crystal	symmetry	case	experiment	method	remark	result
(11-20) Cr<sub>2</sub>NCl surface	P3m1	7.8 Å thick film	-	GGA-PBEsol	doubtful	work function 4.64 eV
(010) SnGeO<sub>4</sub> surface	P2<sub>1</sub>2<sub>1</sub>2	5.1 Å thick film	-	rigid-ion Morse (force field)	-	surface energy 1.71 J/m2
SnPb<sub>3</sub>CGe<sub>3</sub>	Amm2	-	-	GGA-PBEsol	-	energy of formation 0.62 eV/atom
B1 CdO	-	-	optical gap 2.1 eV (mostly optical values, may exceed electronic gap)	BLYP	-	computed band gap 0.00 eV
ReRu	R-3m	-	-	PET-OMAD-S (machine-learned potential)	-	volume 14.0 Å³/atom
(10-10) FeSb surface	P6<sub>3</sub>/mmc	10.3 Å thick film	-	GGA-PBEsol	-	surface energy 1.40 J/m2
Bi<sub>2</sub>S<sub>3</sub>	C2/m	-	Bi2S3 (bismuthinite, Pnma): density 6.88 g/cm³ (single crystal, X-ray density, X-ray diffraction)	PBE+D3(BJ)	-	lattice constant a 6.950 Å; lattice constant b 4.013 Å; lattice constant c 9.423 Å; density 6.703 g/cm³; mean distance to the nearest neighbour 2.777 Å; mean distance from S to its 3 nearest neighbours 2.809 Å
CdZn2S3	P3m1	neutral Cd vacancy (site 1 of 2), 36-atom cell, from the pure elements	-	WC	doubtful: it includes the strain energy of another functional's geometry	defect formation energy 3.90 eV
SnGeSe<sub>2</sub>	Pmc2<sub>1</sub>	two-dimensional structure, 2L	-	DFT-LDA	doubtful	ionization energy 4.31 eV
Cu2InGaO4	P-3m1	-	-	GGA-PBEsol	-	shear modulus (Hill average) 43.62 GPa; Young's modulus (Hill average) 119.0 GPa; elastic constant C11 188.3 GPa; elastic constant C12 86.33 GPa; elastic constant C13 110.6 GPa
(110) zinc-blende GaAs surface	F-43m	8.2 Å thick film	ionisation energy 5.5 eV (zinc blende, single crystal, (110) face, cleaved in UHV)	HSE06@PBE	-	ionization energy 5.33 eV
MnS<sub>2</sub>	Pa-3	-	MnS2 (hauerite, Pa-3): formation enthalpy -223.8 kJ/mol (298 K)	MACE-MPA-0 (machine-learned potential)	-	energy of formation -0.50 eV/atom
SnSi7Ge8	P1	neutral Si vacancy (site 6 of 7), 32-atom cell, from the pure elements	-	DFT-LDA	doubtful: it includes the strain energy of another functional's geometry	defect formation energy 2.66 eV
TiO<sub>2</sub>	-	(001) slab, about 9 Å thick, with sulfur in place of the outermost oxygen	-	GGA-PBE	-	computed band gap 2.02 eV
Sb2Te3	R-3m	sheet, 2 layers	bulk Sb2Te3 (layered quintuple-layer structure, R-3m): band gap 0.2 eV (scanning tunneling spectroscopy)	HSE	-	computed band gap 0.59 eV
Mo<sub>2</sub>Te<sub>3</sub>S	Cm	two-dimensional structure, 2L	-	HSE06@PBE	-	computed band gap 1.17 eV
Ni<sub>3</sub>Al<sub>4</sub>	C2/m	-	-	GGA-PBEsol	-	lattice constant a 8.648 Å; lattice constant b 3.277 Å; lattice constant c 6.125 Å; β of the conventional cell 95.12 °
Bi<sub>3</sub>SbTe<sub>6</sub>	Cm	two-dimensional structure, 3L	-	DFT-LDA	-	hole mass (harmonic mean over directions) 1.436 m_e
MoW<sub>2</sub>Se<sub>3</sub>Te<sub>3</sub>	-	two-dimensional structure	-	GGA-PBE	doubtful	ionization energy 5.31 eV
Na2MnCl4	Pbam	(010) surface, 17.6 Å film	-	GGA-PBEsol	-	ionization energy 5.16 eV
(11-20) AlB2-type HfB<sub>2</sub> surface	P6/mmm	10.9 Å thick film	-	optB88-vdW	-	density of states within about 0.2 eV of the Fermi level 0.428 states/eV per atom
Ag<sub>2</sub>S	Cmcm	with -2.4% equibiaxial strain applied parallel to (001)	-	GGA-PBEsol	-	lattice constant a 4.540 Å; lattice constant b 6.779 Å; lattice constant c 7.502 Å
CdCoO<sub>2</sub>	R-3m	-	-	PET-OMat-S (machine-learned potential)	-	shear modulus (Hill average) 48.74 GPa; Young's modulus (Hill average) 131.0 GPa; elastic constant C11 205.6 GPa; elastic constant C12 113.7 GPa; elastic constant C13 102.9 GPa; elastic constant C33 210.4 GPa
(11-20) K<sub>4</sub>ZnP<sub>2</sub> surface	R-3m	14.1 Å thick film	-	LAK	doubtful: it includes the strain energy of another functional's geometry	surface energy 0.36 J/m2